Computed values

With r2SCAN, we obtain for Fe$_{4}$CaB$_{4}$ (P4$_{2}$/n, tetragonal) a calculated density of 5.35 g/cc, a ΔE vs. competing phases of 37 meV/atom, a cohesive energy of the solid of 5.31 eV per atom and a DOS at the Fermi level of 0.15 per eV per atom.
Calculations on Na3Sr2Ca2In3O10 (C2/m) with r2SCAN yield a calculated density of 5.08 g/cc, a ΔE vs. competing phases of 27 meV/atom and a cohesive energy of the solid of 4.66 eV per atom.
With HSE06, we obtain for AlInBa$_{2}$O$_{5}$ (I4/mmm, tetragonal) a calculated direct gap E$_{g}$^dir of 4.41 eV, a calculated density of 5.97 g/cc and a ΔE vs. competing phases of 26 meV/atom.
With r²SCAN+rVV10, we obtain for CsW3Te3 (P63/m) a bulk modulus K of 33 GPa.
With r²SCAN+rVV10, we obtain for Mn$_{2}$ZnCdTe$_{4}$ (I-42m, tetragonal) an E$_{form}$ of -0.53 eV per atom.
Calculations on Cd$_{2}$Hg$_{2}$TeSe$_{3}$ (C2, monoclinic) with HSE06 yield a calculated energy gap of 0.65 eV.
Calculations on Zr$_{3}$Hf$_{4}$BiO$_{16}$ (P1, triclinic) with HSE06 yield a calculated energy gap of 1.61 eV.
With r2SCAN, we obtain for LiTa2B6 (P6/mmm) a bulk modulus K of 259 GPa.
Calculations on Cd$_{7}$PbCl$_{12}$F$_{6}$ (P312, trigonal) with r2SCAN yield a modulus of rigidity of 8 GPa and a modulus of elasticity of 20 GPa.
With r²SCAN+rVV10, we obtain for AlPt$_{2}$Na (P4/mmm, tetragonal) a calculated density of 11.49 g/cc, a ΔE vs. competing phases of -1 meV/atom, a cohesive energy of the solid of 5.01 eV per atom and a DOS at the Fermi level of 0.25 per eV per atom.
With r²SCAN+rVV10, we obtain for dhcp La a V/N of 36.0 A^3/atom. Experiment gives La (P63/mmc) a volume of 37.42 Å³/atom (diffraction).
Calculations on SrLa2Ga2ZrN6 (Cc) with r²SCAN+rVV10 yield a V/N of 14.8 A^3/atom.